First-principles data

ordered Hf0.5Zr0.5Se2, 2D sheet, +1.5% uniaxial strain along a shortest lattice vector by CHGNet 0.3.0+D3(BJ) (machine-learned potential) => strain energy Es 0.670 meV/atom, uniaxial membrane stress (negative in compression) 0.346 N/m
WMoMnB2 (space group Cmmm), -0.75% biaxial strain in the (001) plane by GGA-PBEsol => calculated band gap 0.0 eV
RbKO (space group P4/nmm) by PBE0@PBE => calculated band gap 3.7 eV
chalcopyrite copper indium telluride, +1.5% biaxial strain in the (110) plane by GGA-PBE => calculated band gap 0.0 eV [measured: unstrained CuInTe2 (I-42d): band gap = 0.93 eV (polycrystal, 295 K, diffuse reflectance)]
AuCuSn2 (space group P-3m1), +3.6% uniaxial strain along [0001] by AM05+SOC => electronic DOS in a window of about ±0.2 eV centered on the Fermi energy 0.330 states/eV per atom, mean Fermi speed 11.05 10⁵ m/s
GeSi5C6 (space group P3m1), on the lattice of SnSi5C6 by HSE06 hybrid DFT => calculated band gap 2.7 eV
cubic caesium cadmium chloride, +1% biaxial strain in the (001) plane by PET-OMAD-S+D3(BJ) (machine-learned potential) => strain energy Es 1.372 meV/atom, mean in-plane stress (negative in compression) 0.788 GPa
WCu (space group R-3m) by GGA-PBEsol => theoretical density 14.74 g cm⁻³, nearest-neighbor distance averaged over all atoms 2.678 Å, lattice parameter a 2.678 Å, lattice parameter c 13.46 Å, avg. NN distance at the W site (12 neighbors) 2.701 Å